Calculated properties

Compound	Space group	Case	Theory	Remark	Result	measured
ordered In0.5Ga0.5As	No. 166	-	DFT (PBE)	-	energy of formation 0.0 eV/atom	-
Ru	-	-	vdW-DF-cx	-	volume 13 Å³/atom	volume 13.55 Å³/atom (diffraction)
CuO	-	nanosheet, -1.2% uniaxial strain in its plane, at right angles to a shortest lattice vector	DFT-LDA	doubtful	energy relative to the unstrained cell 1.480 meV/atom	-
In2GaAlN4	I-4	+3% biaxial strain in the (001) plane	PBE0@PBE	-	calculated band gap 2.4 eV	-
LiSbZr2O6	P4/mmm	-	AM05	-	volume 14 Å³/atom	-
anatase O2Ti	-	+2% biaxial strain in the (001) plane, other dimensions held	GFN1-xTB (tight binding)	without LO-TO splitting	top optical phonon 485 cm-1	unstrained O2Ti (anatase, I41/amd): highest zone-centre phonon 639 cm⁻¹ (powder, Raman)
Mg2N4SiSn	No. 82	+1% biaxial strain in the (001) plane	PET-OMAD-S (machine-learned potential)	-	energy relative to the unstrained cell 0.831 meV/atom; mean in-plane stress, positive in tension 1.101 GPa	-
GeSi3O8	C2/m	+1% biaxial strain in the (100) plane	DFT (PBE)	-	calculated smallest direct gap 3.549 eV	-
Mg3SeTe2	Imm2	+1.5% biaxial strain in the (010) plane	CHGNet 0.3.0 (machine-learned potential)	without LO-TO splitting	top optical phonon 237 cm-1	-
MoSi	No. 198	-	DFT (PBE)	-	volume 15 Å³/atom	-
cubic F3MgRb	-	-	DFT (PBEsol)	-	density 4.137 g/cm³; mean distance to the nearest neighbour 2.198 Å; lattice constant a 4.060 Å; mean distance from the Mg site to its 6 nearest neighbours 2.030 Å	-
MnCr2O4	Fd-3m	-	DFT (PBEsol)	-	net moment 0.1 μB/atom	saturation moment per atom 0.171 μB (spinel, net moment below Curie temperature, conical spiral structure)
Co2NiSi6	No. 164	at 8 GPa	r2SCAN meta-GGA	-	change in volume -3.744 %	-
Bi2GeSe2Te2	No. 44	-	PET-OMat-S (machine-learned potential)	-	volume 32 Å³/atom	-
B1 ClLi	-	-	DFT-LDA	-	energy of formation -2.0 eV/atom	formation enthalpy -409 kJ/mol (298 K, thermochemical tables)
In2PAs	P3m1	-	GW (G0W0@PBE)	-	calculated smallest direct gap 0.615 eV	-